| formula | space group | case | method | remark | mean atomic volume [Å3/atom] | experimental value |
|---|---|---|---|---|---|---|
| germanium-III | - | +2.4% uniaxial strain along [110] | CHGNet 0.3.0 (machine-learned potential) | doubtful: it relaxed to a cell whose proportions differ from the given one's by over 8% | 21.0 | unstrained Ge (P43212): volume 20.45 Å³/atom (diffraction) |
| MgZn3S4 | Pm | -2.4% uniaxial strain along [010] | PET-OMat-S (machine-learned potential) | - | 20.7 | - |
| hafnium ditelluride | P-3m1 | at 8 GPa | r²SCAN+rVV10 | - | 25.9 | - |
| VPbGe2 | P4/mmm | - | PBEsol | - | 23.0 | - |
| LiYS2O8 | Amm2 | - | LDA | - | 11.2 | - |
| perovskite rubidium manganese fluoride | - | - | PET-OMat-S (machine-learned potential) | - | 16.0 | - |
| CdI2-type tin diselenide | - | - | LDA | - | 24.9 | volume 25.74 Å³/atom (diffraction) |
| Al2SrSi2 | P-3m1 | - | PBEsol | - | 22.2 | - |
| titanium | Fm-3m | - | WC | - | 16.7 | Ti (P63/mmc): volume 17.64 Å³/atom (diffraction) |
| CuAu-ordered In0.5Ga0.5P | P-4m2 | - | PBE | - | 23.5 | - |
| ZrHfGe2O8 | I-4 | - | MACE-MPA-0 (machine-learned potential) | - | 10.7 | - |
| VTiC2 | R-3m | -1% biaxial strain in the (11-20) plane | GFN1-xTB (tight binding) | - | 9.0 | - |
| HfZrC2 | Imma | - | PBEsol | - | 12.5 | - |
| CsCl-type ruthenium monosilicide | - | - | SevenNet-l3i5 (machine-learned potential) | - | 12.7 | - |
| Sn2Pb4S4TeSe | Amm2 | - | PET-OMAD-S (machine-learned potential) | - | 27.5 | - |
| ordered Sn0.2Si0.8C | I-4 | at 6 GPa | PET-OMat-S (machine-learned potential) | - | 11.1 | - |